Simulation summary

When Mn (I4/mmm) is calculated with WC, the atomic volume is 10.7 Å³ per atom. In experiments on Mn (I-43m), the volume is 12.21 Å³/atom (298 K, diffraction).
We ran PBE0@PBE on monoclinic Al2B3N5 (C2) (under biaxial strain of +3% in the (001) plane) and found that its calculated lowest direct band-gap energy E_dir is 5.868 eV.
When Mn2SiO4 (Fd-3m) is calculated with DFT-PBEsol (remark: not the ground state), the atomic volume is 10.5 Å³ per atom. Experimentally, Mn2SiO4 (Pnma) has a volume of 11.61 Å³/atom (diffraction).
When tetragonal Ga2AlAs2Bi (I-4m2) is calculated with PBE+D3 (remark: doubtful), the second-order elastic constant C44 is 41.84 GPa, the Poisson's ratio νH in the Hill approximation is 0.262, the longitudinal acoustic velocity (polycrystalline average) is 4.185 km s⁻¹, the aggregate shear-wave velocity VS is 2.377 km s⁻¹ and the θD from elastic constants is 264.8 K.
When tetragonal ordered Sc0.25Ga0.5Al0.25N (P-42m) is calculated with revPBE (remark: without LO-TO splitting), the highest optical phonon frequency at Γ is 674 1/cm.
When monoclinic TaVO5 (P2/m) is calculated with DFT-PBE (remark: doubtful), the conduction-band effective mass is 1.52 m_e.
We ran DFT-PBEsol on trigonal ScAl2N3 (P3m1) (under biaxial strain of +1% in the (0001) plane) and found that its lowest zone-center optical phonon frequency (negative if imaginary) is 123.8 1/cm and its ε∞ (isotropic average) is 5.649.
When tetragonal W2CoAl5 (P4/mmm) (uniaxial strain ε = +1.5% along [100]) is calculated with DFT-PBEsol, the atomic volume is 14.3 Å³ per atom.
When monoclinic Sr2ZnWO6 (P21/c) (under biaxial strain of +1.5% in the (001) plane) is calculated with DFT-PBE, the longest W bond length in the first coordination shell is 1.944 Å and the (001) out-of-plane strain is -1.600 %.
When rhombohedral ordered Zr0.4Ti0.6N (R-3m) (at p = 4.5 GPa) is calculated with DFT-PBEsol, the average DOS within approximately ±0.2 eV of the Fermi level is 0.383 states/eV per atom.
When fcc Rh is calculated with DFT-r2SCAN, the atomic volume is 13.8 Å³ per atom. In experiments on it, the volume is 13.75 Å³/atom (diffraction).
We ran PBE+D3(BJ) on monoclinic ordered W0.5Mo0.5SSe (Pm) (uniaxial strain ε = +1.5% along [100]) and found that its unit-cell edge length a is 5.660 Å, its lattice constant b is 3.210 Å, its c-axis length is 6.437 Å, its ρ_calc is 7.446 g/cm^3, its average distance from each atom to its closest neighbor is 2.448 Å and its smallest first-neighbour distance of tungsten is 2.409 Å.
When orthorhombic ordered Sn0.375Ge0.375Si0.25 (Pmm2) is calculated with DFT-PBEsol (remark: doubtful), the G_VRH is 34.05 GPa, the aggregate Young's modulus Y (VRH) is 85.79 GPa, the Poisson's ratio νH in the Hill approximation is 0.260, the empirically estimated Vickers hardness is 5.142 GPa, the longitudinal acoustic velocity (polycrystalline average) is 4.592 km s⁻¹ and the aggregate shear-wave velocity VS is 2.616 km s⁻¹.
We ran DFT-r2SCAN on monoclinic ordered PtNiSi0.5Ge1.5 (Pm) (uniaxial strain ε = +1% along [001]) and found that its calculated E_gap is 0.00 eV.
When hexagonal ordered Nb0.8Ta0.2N (P-6m2) (uniaxial strain ε = +2% along [0001]) is calculated with DFT-PBE, the average DOS within approximately ±0.2 eV of the Fermi level is 0.081 states/eV per atom.
When cubic LiNbO3 (Pm-3m) is calculated with DFT-PBE (remark: doubtful), the conduction-band effective mass is 0.40 m_e.
We ran PET-OMat-S (machine-learned potential) on NaTaS3 (Amm2) and found that its formation enthalpy is -0.88 eV per atom.
We ran LDA (VWN) on cubic YHg (Pm-3m) and found that its calculated E_gap is 0.00 eV.
When tetragonal CdGe4S5 (I4/mmm) is calculated with DFT-PBEsol, the atomic volume is 19.2 Å³ per atom.
When B4 MgS (wurtzite input cell) is calculated with DFT-PBEsol, the ρ_calc is 2.078 g/cm^3, the average distance from each atom to its closest neighbor is 2.444 Å, the unit-cell edge length a is 4.026 Å, the c-axis length is 6.418 Å and the min. NN distance for Mg is 2.444 Å. As measured, MgS (Fm-3m) has a density of 2.68 g/cm³ (pycnometry).
When vacancy-ordered double perovskite Cs2HfCl6 is calculated with PET-OMat-S+D3(BJ) (machine-learned potential), the lowest zone-center optical phonon frequency (negative if imaginary) is 50.24 1/cm.
When monoclinic AlCl3 (C2/m) is calculated with PBE+D3(BJ), the calculated E_gap is 5.11 eV.
We ran PBE+D3(BJ) on orthorhombic Al2B4N5As (Amm2) and found that its atomic volume is 12.8 Å³ per atom.
When trigonal ordered Cd0.5Zn0.5Te (P3m1) (under biaxial strain of +1.5% in the (0001) plane) is calculated with PBE+D3(BJ), the calculated E_gap is 0.78 eV.